[r2SCAN (on a learned potential's structures, which DFT didn't relax again where its forces were small, with any size correction from that potential's own relaxations)] Ca₂Ta₂O₇ (calcium pyrotantalate) (Fd3̄m): Cu interstitial migration energy Em = 1.89 eV
[r2SCAN] LaAgOS (P4/nmm): mean atomic volume = 18.8 Å³ per atom; vs measured: volume 18.74 Å³/atom (diffraction)
[RPBE] PrNiGe (P4/nmm), (001) surface: RPBE ΔE_ads(*H) = 0.02 eV, RPBE ΔE_ads(*O) = -0.68 eV, RPBE adsorption energy difference E_ads(H) − E_ads(O) = 0.69 eV
[r2SCAN] PtIrSi (Pnma), (011) slab: surface energy = 2.09 J/m2
[r2SCAN+rVV10] LaTlO₂ (P3̄m1): calculated density = 8.15 g/cc, atomisation energy per atom = 5.64 eV atom⁻¹
[r2SCAN+rVV10] SnCd₂F₆ (P3̄1m): effective hole mass mh* along the direction of largest mass = 1.47 mₑ, energy separation between the highest and second-highest valence bands at the VBM k-point = 2.75 eV, smallest splitting between the lowest and next conduction bands near the conduction band minimum = 3.00 eV, minimum splitting between the top two valence bands near the VBM = 2.61 eV
[r2SCAN] Ta-doped WS₂ (10^20.35 cm⁻³) grown at 1100 °C with an anion share of 0.85: common logarithm of the number of holes per cubic centimeter = 20.35, dopant chemical potential relative to saturation = -0.336 eV
[r2SCAN] YCaGe₃ (Immm), (001) slab: work function Φ = 2.33 eV